According to SevenNet-0 (machine-learned potential), Ag3RuF7 (Cm) (remark: without LO-TO splitting) has a highest-frequency Γ mode without LO–TO splitting of 482 cm^-1.
According to SevenNet-0 (machine-learned potential), Sr2HgPAs (Cmc21) (remark: doubtful: it relaxed to a cell whose proportions differ from the given one's by over 8%; without LO-TO splitting) has a highest-frequency Γ mode without LO–TO splitting of 234 cm^-1.
According to GGA-PBEsol, CdGa2S2Se2 (P1) (remark: without LO-TO splitting) has a highest-frequency Γ mode without LO–TO splitting of 341 cm^-1.
At the rVV10 level, HfPoSe4 (P2/m) (remark: without LO-TO splitting) shows a highest-frequency Γ mode without LO–TO splitting of 194 cm^-1.
At the r²SCAN level, Zn3SeTe2 (I-4m2) (remark: without LO-TO splitting) shows a highest-frequency Γ mode without LO–TO splitting of 207 cm^-1.
According to PET-OMat-S (machine-learned potential), Pb2NiO3F (P4/nmm) (remark: without LO-TO splitting) has a highest-frequency Γ mode without LO–TO splitting of 569 cm^-1.
According to GGA-PBEsol, vacancy-ordered double perovskite Rb2PtCl6 (+0.5% biaxial strain in the (001) plane) (remark: without LO-TO splitting) has a highest-frequency Γ mode without LO–TO splitting of 338 cm^-1.
According to r²SCAN, Rb2AgCl (Cmcm) (remark: without LO-TO splitting) has a highest-frequency Γ mode without LO–TO splitting of 143 cm^-1.
At the PET-OMAD-S (machine-learned potential) level, Cd4S2SeTe (P-4m2) (remark: without LO-TO splitting) shows a highest-frequency Γ mode without LO–TO splitting of 264 cm^-1.
At the PET-OMat-S (machine-learned potential) level, In6Te2S (C2/m) (remark: without LO-TO splitting) shows a highest-frequency Γ mode without LO–TO splitting of 131 cm^-1.
According to rVV10, C3H5AuFAs (P21/m) (remark: without LO-TO splitting) has a highest-frequency Γ mode without LO–TO splitting of 3103 cm^-1.
At the rVV10 level, C5H5Br2N (Pca21) (at 4.5 GPa) (remark: without LO-TO splitting) shows a highest-frequency Γ mode without LO–TO splitting of 3173 cm^-1.
According to PET-OMat-S (machine-learned potential), BaCaMn4P4 (Pm) (remark: without LO-TO splitting) has a highest-frequency Γ mode without LO–TO splitting of 399 cm^-1.
At the PET-MAD-S 1.6 (machine-learned potential) level, Al5N2PAs2 (R3m) (remark: without LO-TO splitting) shows a highest-frequency Γ mode without LO–TO splitting of 742 cm^-1.
According to GGA-PBEsol, MoPtPdCu (F-43m) (remark: without LO-TO splitting) has a highest-frequency Γ mode without LO–TO splitting of 181 cm^-1.
At the GGA-PBEsol level, Ag7Al (P-1) (remark: without LO-TO splitting) shows a highest-frequency Γ mode without LO–TO splitting of 206 cm^-1.
According to SevenNet-0 (machine-learned potential), LaInTeSe (R3m) (remark: without LO-TO splitting) has a highest-frequency Γ mode without LO–TO splitting of 132 cm^-1.
According to PET-MAD-S 1.6 (machine-learned potential), Pd7Cd (Fm-3m) (remark: without LO-TO splitting) has a highest-frequency Γ mode without LO–TO splitting of 223 cm^-1.
According to PET-OMat-S (machine-learned potential), HfZr2N (Cmc21) (remark: without LO-TO splitting) has a highest-frequency Γ mode without LO–TO splitting of 517 cm^-1.
According to EAM (force field), PtCoAl (P63/mmc) (remark: without LO-TO splitting) has a highest-frequency Γ mode without LO–TO splitting of 332 cm^-1.
At the DFT-LDA level, NiAgCu2 (P2/m) (remark: without LO-TO splitting) shows a highest-frequency Γ mode without LO–TO splitting of 294 cm^-1.
According to MACE-MPA-0 (machine-learned potential), Hf3NbMn4 (Pmmm) (remark: without LO-TO splitting) has a highest-frequency Γ mode without LO–TO splitting of 213 cm^-1.
At the PBE0 level, GdBi2O4Cl (P4/mmm) (-3% biaxial strain in the (001) plane) (remark: without LO-TO splitting) shows a highest-frequency Γ mode without LO–TO splitting of 581 cm^-1.
According to PET-OMAD-S (machine-learned potential), Rb2HfClBr5 (I4mm) (remark: without LO-TO splitting) has a highest-frequency Γ mode without LO–TO splitting of 289 cm^-1.
At the HSE06+D3(BJ) level, C8H12O4 (P-1) (at 6 GPa) (remark: without LO-TO splitting) shows a highest-frequency Γ mode without LO–TO splitting of 3672 cm^-1.
According to MACE-MPA-0 (machine-learned potential), CaNi2AlAs (I-4m2) (remark: without LO-TO splitting) has a highest-frequency Γ mode without LO–TO splitting of 264 cm^-1.
At the Stillinger-Weber (force field) level, Cd3ZnS2Te2 (R3m) (remark: without LO-TO splitting) shows a highest-frequency Γ mode without LO–TO splitting of 409 cm^-1.
According to GGA-PBEsol, rock-salt InN (Fm-3m) (-2.4% biaxial strain in the (001) plane, other dimensions held) (remark: without LO-TO splitting) has a highest-frequency Γ mode without LO–TO splitting of 356 cm^-1. Experiment gives InN (F-43m) a highest zone-centre phonon of 457 cm⁻¹ (film, Raman scattering).
According to PET-OMat-S (machine-learned potential), NiMn2S4 (C2/m) (remark: not the ground state; without LO-TO splitting) has a highest-frequency Γ mode without LO–TO splitting of 376 cm^-1.
According to HSE06+D3(BJ), C2H12F6N2Si (C2/c) (remark: without LO-TO splitting) has a highest-frequency Γ mode without LO–TO splitting of 3434 cm^-1.
At the PET-OMat-S (machine-learned potential) level, MnVCo3Ni3 (Amm2) (remark: without LO-TO splitting) shows a highest-frequency Γ mode without LO–TO splitting of 277 cm^-1.
According to PET-MAD-S 1.6 (machine-learned potential), MgLaAgPb2 (I-4m2) (remark: without LO-TO splitting) has a highest-frequency Γ mode without LO–TO splitting of 224 cm^-1.